Calculated properties

Q: What does PBEsol give for cubic PbHfO<sub>3</sub> (Pmmm initial structure)?
A: The volume is 13.9 Å³ per atom.
Experiment gives PbHfO3 (Pbam) a volume of 14.12 Å³/atom (diffraction).

Q: What does r2SCAN give for Ru<sub>2</sub>PtNiSi<sub>4</sub> (Pm, #6)?
A: The density is 8.733 g/cm³, the mean distance to the nearest neighbour is 2.378 Å, the lattice constant a is 5.574 Å, the lattice constant b is 3.112 Å, the lattice constant c is 6.229 Å and the β of the conventional cell is 90.24 °.

Q: What does rev-vdW-DF2 give for PbGeS2 (Pmc21) (-1% uniaxial strain along [100])?
A: The mean electron mass is 0.33 electron masses.

Q: What does PBEsol give for Ir<sub>2</sub>Cu (I4/mcm, #140) (keeping the Co<sub>2</sub>Cu lattice)?
A: The density of states within about 0.2 eV of the Fermi level is 1.239 states/eV per atom.

Q: What does PBEsol give for a two-dimensional crystal of ordered SnS<sub>0.5</sub>Se<sub>0.5</sub> (remark: doubtful)?
A: The ionization potential is 4.25 eV.

Q: What does r2SCAN give for Zr2N2S (P63/mmc) (+3% uniaxial strain along [1-100], other dimensions held)?
A: The static permittivity is 22.9.

Task: estimate the PBE result for tetragonal GeO<sub>2</sub> (under 2.5 GPa pressure).
Answer: calculated band gap 1.74 eV
When GeO2 (rutile, P42/mnm) at ambient pressure is measured, the band gap is 4.68 eV (10 K, optical absorption).

Q: What does PBE+D3(BJ) give for WMoS4 (P-6m2) (+1% biaxial strain in the (0001) plane)?
A: The lattice constant a is 3.183 Å, the lattice constant c is 12.05 Å, the density is 6.407 g/cm³, the mean distance to the nearest neighbour is 2.410 Å, the shortest distance from Mo to its first shell of neighbours is 2.407 Å and the longest distance from Mo to its first shell of neighbours is 2.407 Å.

Q: What does PBE give for CoNi<sub>2</sub>Sn<sub>6</sub> (I4/mmm, #139)?
A: The density of states within about 0.2 eV of the Fermi level is 0.396 states/eV per atom.

Q: What does rev-vdW-DF2 give for PbBr<sub>2</sub> (Cmce, #64) (under biaxial strain of +1% in the (001) plane, other dimensions fixed)?
A: The mean distance to the nearest neighbour is 3.058 Å, the shortest distance from Br to its first shell of neighbours is 3.058 Å and the longest distance from Br to its first shell of neighbours is 3.069 Å.

Task: estimate the r2SCAN result for Si2TiO6 (I4/mmm) (remark: doubtful: it includes the strain energy of another functional's geometry).
Answer: energy of formation -2.14 eV per atom

Task: estimate the PBE result for MgHgS2 (R3m).
Answer: elastic constant C13 35.00 GPa, elastic constant C33 84.73 GPa and elastic constant C44 14.98 GPa

Task: estimate the PBEsol result for wurtzite InN (P63mc).
Answer: lattice constant a 3.539 Å, lattice constant c 5.716 Å, density 6.902 g/cm³ and mean distance to the nearest neighbour 2.157 Å
Measurements on InN (P63mc) find a = 3.54, c = 5.705 Å (hexagonal) and a density of 6.88 g/cm³ (hexagonal, 298 K).

Task: estimate the PBEsol result for ScAlO<sub>3</sub> (R-3c, #167).
Answer: volume 9.4 Å³ per atom
Experiment gives ScAlO3 (Pnma) a volume of 9.30 Å³/atom (diffraction).

Task: estimate the GW (G₀W₀@PBE) result for cubic LaAlO<sub>3</sub>.
Answer: calculated smallest direct gap 4.761 eV
As measured, LaAlO3 (R-3c) has a band gap of 5.6 eV (single crystal, optical measurement).

Q: What does PBEsol give for zinc-blende SiGe (F-43m) (remark: without LO-TO splitting)?
A: The top optical phonon is 407 cm⁻¹.
In experiments on Si0.5Ge0.5 (diamond-type random alloy, Fd-3m), the highest zone-centre phonon is 490 cm⁻¹ (film, 300 K, Raman scattering).

Q: What does PBEsol give for ordered In<sub>0.5</sub>Ga<sub>0.5</sub>Te (I4/mcm, #140) (ε<sub>biax</sub> = +1.2% in the (001) plane)?
A: The lattice constant a is 8.364 Å, the lattice constant c is 6.636 Å, the density is 6.291 g/cm³, the mean distance to the nearest neighbour is 2.823 Å, the shortest distance from Te to its first shell of neighbours is 2.658 Å and the longest distance from Te to its first shell of neighbours is 2.658 Å.

Task: estimate the LDA result for ordered Mg<sub>0.5</sub>Zn<sub>0.5</sub>O (Pmc2<sub>1</sub>, #26) (+1.6% [100] uniaxial strain).
Answer: mean electron mass 0.27 electron masses

Q: What does PBE give for In<sub>4</sub>V<sub>2</sub>O<sub>7</sub> (P-3m1, #164)?
A: The elastic Debye temperature is 176.5 K.

Q: What does PBEsol give for Ta<sub>2</sub>Ti<sub>3</sub>Si (P6<sub>3</sub>/mmc, #194)?
A: The energy of formation is -0.18 eV per atom.

Q: What does PBE+D3(BJ) give for ZrCl<sub>4</sub> (P2/c, #13)?
A: The static permittivity is 6.1.

Task: estimate the PBE result for MnCuZnAl (P4mm, #99) (under 4 GPa pressure).
Answer: change in volume -3.140 %

Task: estimate the PBE+D3(BJ) result for AsTaCl<sub>8</sub> (P2, #3) (remark: without LO-TO splitting).
Answer: top optical phonon 391 cm⁻¹

Task: estimate the PBEsol result for GePtF<sub>6</sub> (R-3m, #166) (remark: doubtful).
Answer: hole mass (harmonic mean over directions) 2.496 m_e